{"compound": "SnGe4Si", "space_group": "Imm2", "system": "(010) surface, 8.2 Å film, hydrogen-capped", "method": "DFT (PBEsol)", "valence band maximum below the vacuum level [eV]": 4.3}
{"compound": "tin(IV) selenide", "system": "neutral Sn vacancy in a sheet, under +0.5% of biaxial strain in its plane, 36-atom cell", "method": "DFT (PBEsol)", "valence band maximum below the vacuum level [eV]": 5.7}
{"compound": "rock-salt PbSe", "space_group": "Fm-3m", "system": "(001) surface, 15.3 Å film", "method": "HSE06@PBE", "valence band maximum below the vacuum level [eV]": 4.6}
{"compound": "antimony triselenide", "space_group": "Pnma", "system": "free-standing 2D crystal, 2 layers", "method": "PBE+D3", "valence band maximum below the vacuum level [eV]": 5.0, "lab value": "Sb2Se3 (orthorhombic, Pbnm setting, Pnma): ionisation energy 5.13 eV ((100) face, XPS valence band edge and secondary electron cut-off)"}
{"compound": "LiSbO2", "space_group": "P4mm", "system": "free-standing 2D crystal, 1 layer", "method": "DFT (r2SCAN)", "remark": "doubtful", "valence band maximum below the vacuum level [eV]": 5.4}
{"compound": "BaSrO2", "space_group": "P4/mmm", "system": "(110) surface, 5.4 Å film", "method": "optB88-vdW", "valence band maximum below the vacuum level [eV]": 3.2}
{"compound": "rock-salt magnesia", "system": "(110) surface, 14.9 Å film", "method": "DFT (PBEsol)", "valence band maximum below the vacuum level [eV]": 4.7, "lab value": "MgO (Fm-3m): ionisation energy 6.7 eV (MIES)"}
{"compound": "Ti3Pt3Ge2Si", "space_group": "P3m1", "system": "(11-20) surface, 8.4 Å film", "method": "DFT (PBE)", "valence band maximum below the vacuum level [eV]": 4.2}